PBEsol predicts that BaPbHf2O6 [P4/mmm] (+4.5% shear strain between [110] and [001]) has a calculated Eg (direct) of 3.422 eV.

PBE+rVV10L gives ScCu2 [I4/mmm] (+1.6% biaxial strain in the (001) plane, other dimensions held) a N(E) within ~0.2 eV of EF of 0.402 states/eV per atom, an average electron speed at the Fermi level of 4.963 10⁵ m/s, a strain energy of 4.727 meV/atom and an average of the two in-plane principal stresses (tension taken as positive) of 3.325 GPa.

PBE0@PBE predicts that InGa3N4 [P63mc] has a calculated VBM–CBM gap of 2.94 eV. In experiments on In0.25Ga0.75N (alloy, wurtzite, P63mc), the band gap is 2.71 eV (film, spectroscopic ellipsometry).

PBEsol gives MoGeC2 [P3m1] a N(E) within ~0.2 eV of EF of 0.422 states/eV per atom.

LDA predicts that Pb6S5Se [P-3m1] has a stiffness matrix element C44 of 56.18 GPa, a Poisson's ratio (Voigt–Reuss–Hill average) of 0.262, a longitudinal sound speed in the polycrystalline material of 3.683 km s⁻¹, an isotropic aggregate VS of 2.092 km s⁻¹ and an elastic Debye temperature θD of 237.2 K.

PBEsol predicts that LiNbO3 (lithium niobate) [C2/m] (+0.8% uniaxial strain along [100]) (remark: doubtful) has a harmonic mean of the directional hole effective masses of 1.496 m₀.

SevenNet-0 (machine-learned potential) predicts that KScTi2O6 [Amm2] has a lowest q = 0 optical phonon frequency ν_opt (minus sign if imaginary) of -94.98 cm⁻¹.

PBEsol predicts that a 2D form of WTe2 (tungsten ditelluride) (+0.5% biaxial strain in its plane) has a ⟨dNN⟩ of 2.711 angstrom, a vertical distance between the top and bottom atoms of 3.608 angstrom, a minimum first-shell coordination distance d_min of Te of 2.711 angstrom and a longest Te–neighbour distance in the first coordination sphere of 2.711 angstrom.